First-principles data

Formula & Space group & System & Theory & Remark & Result & measured \\
\hline
lanthanum oxychloride & P4/nmm, no. 129 & - & GGA-PBEsol & - & volume 18.9 Å³ per atom & volume 19.46 Å³/atom (diffraction) \\
B2NP & P-6m2, no. 187 & under 4 GPa pressure & PBE+D3(BJ) & - & mean electron mass 0.09 electron masses & - \\
MgZnPI & P3m1, no. 156 & under 8 GPa pressure & GGA-PBEsol & - & calculated smallest direct gap 1.095 eV & - \\
IrPtSi2 & Pmc21, no. 26 & +5.4% shear deformation between [010] and [100] & GGA-PBEsol & - & calculated band gap 0.00 eV & - \\
indium monosulfide & - & two-dimensional (2D) nanosheet, +1.5% in-plane uniaxial strain perpendicular to the shortest lattice vector, other dimensions fixed & LDA & - & electron affinity 4.87 eV & - \\
HfZr3O8 & I-42m, no. 121 & - & GGA-PBEsol & - & volume 11.0 Å³ per atom & - \\
MnSb4 & C2/m & - & PET-OMat-S (machine-learned potential) & - & shear modulus (Hill average) 30.49 GPa; Young's modulus (Hill average) 71.56 GPa; highest zone-centre vibration of the computed cell 251.1 cm⁻¹; Poisson's ratio (Hill average) 0.173; longitudinal speed of sound in a polycrystal 3.394 km/s; transverse speed of sound in a polycrystal 2.133 km/s & - \\
WMo5C6 & Amm2 & -1% uniaxial strain along [001] & TPSS & - & density of states within about 0.4 eV of the Fermi level 0.210 states/eV per atom; energy relative to the unstrained cell 1.820 meV/atom; uniaxial stress, positive in tension -5.582 GPa & - \\
MgGeO2 & P4mm, no. 99 & under 1 GPa pressure & r²SCAN+rVV10 & - & lattice constant a 3.677 Å; lattice constant c 4.176 Å; density 3.792 g/cm³; mean distance to the nearest neighbour 1.977 Å; mean distance from the Mg site to its 4 nearest neighbours 1.955 Å & - \\
SnSi2Ge3 & P3m1, no. 156 & -2% [0001] uniaxial strain & GGA-PBEsol & - & mean transverse strain 0.406 % & - \\
TiNbRuCo & P4mm, no. 99 & - & PET-OMat-S (machine-learned potential) & - & energy of formation -0.34 eV per atom & - \\
W2CuNiAl8 & P4/mmm & - & GGA-PBE & - & density of states within about 0.4 eV of the Fermi level 0.190 states/eV per atom & - \\
AuZn2 & I4/mmm, no. 139 & +0.75% [110] uniaxial strain & GGA-PBEsol & - & density of states within about 0.2 eV of the Fermi level 0.261 states/eV per atom; mean Fermi velocity 11.98 10⁵ m/s; uniaxial stress, positive in tension 0.856 GPa & - \\
Nb2O2F3 & C2/c, no. 15 & +1% (001) biaxial strain & GGA-PBEsol & doubtful & density of states within about 0.4 eV of the Fermi level 0.400 states/eV per atom & - \\
BaSrZr2O6 & I-42m, no. 121 & - & r²SCAN & doubtful: it includes the strain energy of another functional's geometry & energy of formation -3.62 eV per atom & - \\
Mn2AuAl & Pmmm & +0.75% biaxial strain in the (001) plane & LDA & - & density of states within about 0.2 eV of the Fermi level 0.913 states/eV per atom; mean Fermi velocity 2.821 10⁵ m/s; spin polarisation near the Fermi level -37.05 %; largest spin moment on one atom 2.721 μB & - \\